We ran r2SCAN+D3(BJ) on Al1 N1 O2 Zn2 in Cmc2₁, No. 36 and found that its V/N is 11.2 A^3/atom. We ran GGA-PBEsol on C3 Ta1 V2 W3 in P3m1, No. 156 and found that its V/N is 12.0 A^3/atom. We ran GGA-PBEsol on Ba3 O7 Ti2 in Fmm2, No. 42 and found that its V/N is 14.0 A^3/atom. We ran HSE on lithium tetraselenophosphate in I4̄2m, No. 121 and found that its V/N is 23.0 A^3/atom. We ran PET-OMAD-S (machine-learned potential) on CdZn3S3Te in Cm and found that its V/N is 22.6 A^3/atom. When Hf1 Pd3 in Pm3̄m, No. 221 is calculated with LDA, the V/N is 15.1 A^3/atom. In the lab, Hf1 Pd3 (P63/mmc) shows a volume of 15.57 Å³/atom (diffraction). When In1 Lu2 O6 Sn3 in C2/m, No. 12 (-2% (010) biaxial strain) is calculated with r²SCAN, the V/N is 16.0 A^3/atom. When Ge1 Hf1 O8 Si2 in Cmm2, No. 35 (at 4.5 GPa) is calculated with PET-OMAD-S (machine-learned potential), the V/N is 9.2 A^3/atom. When Cd1 In1 Mn1 in Pmmm, No. 47 is calculated with PET-OMat-S (machine-learned potential), the V/N is 20.0 A^3/atom. We ran PET-OMat-S (machine-learned potential) on InAuNiSn in P3m1 (+0.75% biaxial strain in the (11-20) plane) and found that its V/N is 20.3 A^3/atom. We ran GGA-PBEsol on Ta2W3Mo in Amm2 and found that its V/N is 16.2 A^3/atom. We ran r2SCAN+D3(BJ) on S6 Sc3 Y1 in Cm, No. 8 and found that its V/N is 22.3 A^3/atom. We ran PET-OMat-S (machine-learned potential) on Au1 Hf1 In1 in F4̄3m, No. 216 (-1% (001) biaxial strain) and found that its V/N is 22.3 A^3/atom. When Al1 Cu1 S4 Zn2 in I4̄2m, No. 121 is calculated with PET-MAD-S 1.6 (machine-learned potential), the V/N is 19.0 A^3/atom. When ordered AlSb₀.₇₅As₀.₂₅ in R3̄m, No. 166 (at 1.5 GPa) is calculated with GGA-PBEsol, the V/N is 21.3 A^3/atom. We ran TM on C1 Sb1 Ta6 in R3̄, No. 148 and found that its V/N is 16.8 A^3/atom. We ran BEEF-vdW on Co8 Ni1 Rh1 in P4/m, No. 83 and found that its V/N is 11.4 A^3/atom. When N1 Nb1 O2 Sr1 in Ima2, No. 46 is calculated with PET-OMAD-S (machine-learned potential), the V/N is 13.0 A^3/atom. When tantalum(IV) fluoride in I4/mmm, No. 139 (-1% (001) biaxial strain) is calculated with rVV10, the V/N is 13.0 A^3/atom. We ran TM on ordered Hf₀.₅Zr₀.₅In₀.₅Al₀.₅ in P4mm, No. 99 and found that its V/N is 19.9 A^3/atom. We ran BEEF-vdW on Co1 Rh1 Ta1 in C2/m, No. 12 and found that its V/N is 14.2 A^3/atom. When Al1 Ga1 Se3 in Cc, No. 9 is calculated with r²SCAN, the V/N is 25.4 A^3/atom. When K6 O1 Po2 in P3̄m1, No. 164 is calculated with MS-B86bl, the V/N is 37.3 A^3/atom. We ran LDA on Te1 V2 in P4/nmm, No. 129 and found that its V/N is 17.1 A^3/atom.